DFT results

r2SCAN run on In4Se3S, sheet, +0.8% biaxial strain in its plane finished: CBM effective mass = 0.21 m0
r2SCAN run on B2 RuGa (Pm-3m) finished: crystal density = 10.50 g/cm^3, average nearest-neighbor distance ⟨d_NN⟩ = 2.598 angstrom, a = 3.000 angstrom, mean distance d_avg of the 8 nearest atoms from the Ru site = 2.598 angstrom; vs lab value: a = 3.01 Å (diffraction)
HSE06@PBE run on orthorhombic Ge3SnZr2O9 (Cmmm, No. 65), at p = 12 GPa finished: calculated direct band gap = 2.967 eV
PBE+D3(BJ) run on As2Te3 (C2/m) (remark: without LO-TO splitting) finished: maximum zone-center phonon frequency (no LO-TO splitting) = 191 cm⁻¹; vs lab value: highest zone-centre phonon 200 cm⁻¹ (alpha, monoclinic, powder, 300 K, Raman spectroscopy)
PBEsol run on YSc4GaN6 (Cmmm), -1.6% biaxial strain in the (010) plane finished: ΔE vs. the undeformed cell = 7.983 meV atom⁻¹, half-trace of the in-plane stress tensor (compression negative) = -7.218 GPa
PBE run on CuTaO3 (Cmcm) finished: formation enthalpy = -1.96 eV per atom
PET-OMat-S (machine-learned potential) run on rhombohedral In7PAs6 (R3, No. 146) finished: formation enthalpy = -0.23 eV per atom
MACE-MPA-0 (machine-learned potential) run on Si5CGe4 (Imm2) finished: lowest ω_opt(Γ) (< 0 if imaginary) = 73.39 cm⁻¹
PBEsol run on NaInS2 (R-3m) finished: calculated direct band gap = 2.003 eV
optB88-vdW run on Li2Ga2SSe3 (P3m1) (remark: doubtful) finished: mean density of states in a window of roughly ±0.2 eV centred on E_F = 0.151 states/eV per atom
SevenNet-l3i5 (machine-learned potential) run on ZrSiC2 (P3m1) (remark: without LO-TO splitting) finished: maximum zone-center phonon frequency (no LO-TO splitting) = 808 cm⁻¹
MACE-MPA-0 (machine-learned potential) run on Zn2In2O5 (P63/mmc) finished: C44 = 44.72 GPa, Poisson's ratio from the Hill-averaged bulk and shear moduli = 0.354, polycrystalline P-wave velocity = 5.686 km/s, aggregate shear-wave velocity V_S = 2.706 km/s, Debye temperature (elastic) = 380.4 K
LDA run on rutile TiO2 (P42/mnm), +1% biaxial strain in the (001) plane finished: volume = 10.2 Å3/atom; vs lab value: unstrained TiO2 (P42/mnm): volume 10.40 Å³/atom (diffraction)
HSE06@PBE run on rhombohedral InGaN2 (indium gallium nitride) (R3m, No. 160) finished: calculated bandgap = 1.17 eV; vs lab value: In0.5Ga0.5N (alloy, wurtzite, P63mc): band gap 1.75 eV (film, 295 K, optical absorption)
r2SCAN run on Y3TlZnP4 (P-43m) finished: static dielectric constant κ = 11.5
r2SCAN run on monoclinic Hf4Ti3N7 (hafnium titanium nitride) (C2/m, No. 12) finished: volume = 10.8 Å3/atom